Computed values

crystal  symmetry  system  theory  volume [Å³ per atom]  measured
rhombohedral CsNiAsO₄  R3̄  -  HSE06  16.7  -
trigonal HfNb₃Al₂C₂  P3m1  -  r2SCAN  15.0  -
orthorhombic LaRhCu  Pnma  -  r2SCAN  19.5  -
tetragonal MnGe₂  I4/mcm  -  r2SCAN  15.2  -
Sr2MnAs2  Cmc21  -  r²SCAN+rVV10  27.5  -
tetragonal V₈Co  I4/mmm  -  r2SCAN  12.8  -
Ge5As2Te8  P-3m1  -  r²SCAN+rVV10  26.9  -
monoclinic Mg₂In₄Sn₂As₈H  Cm  spin-restricted  r2SCAN  26.5  -
cubic Hg₂₇PS₂₆  F4̄3m  -  HSEsol  25.0  -
monoclinic CuC₆O₄N₆H₄  C2/m  -  r²SCAN+rVV10  11.7  volume 12.13 Å³/atom (298 K, diffraction)
hexagonal InAlSe₃  P6₁  -  r²SCAN+rVV10  26.6  -
cubic Ba₃MgO  Pm3̄m  -  r²SCAN+rVV10  34.5  -
tetragonal Na₁₂Ba  I4/mmm  -  r2SCAN  40.4  -
trigonal NaLiTiF₆  P3̄1c  -  r2SCAN  12.2  -
tetragonal YAu₂Si₂  I4/mmm  -  PBEsol  18.0  -
CdI2-type SnSe₂  -  -  r²SCAN+rVV10  26.4  volume 25.73 Å³/atom (diffraction)
orthorhombic YCu₅Al₇  Imm2  -  r2SCAN  14.6  -
rhombohedral Pt₃S₄  R3̄m  -  r²SCAN+rVV10  17.8  -
hexagonal K₅AuP₂  P6₃/mmc  -  r²SCAN+rVV10  31.5  volume 32.18 Å³/atom (diffraction)
tetragonal Ca₁₅Cu₁₆MnO₃₂  I4/mmm  -  r²SCAN+U  11.6  -
tetragonal MgBeSn₂P₄  I4̄  -  HSE06  22.2  -
monoclinic Rb₂Sc₂B₂TeO₁₀  P2₁/c  -  r2SCAN  12.2  -
triclinic Sc₅Se₇  P1̄  -  r²SCAN+rVV10  23.0  -
rhombohedral Li₇NbO₆  R3  -  HSE06  9.1  -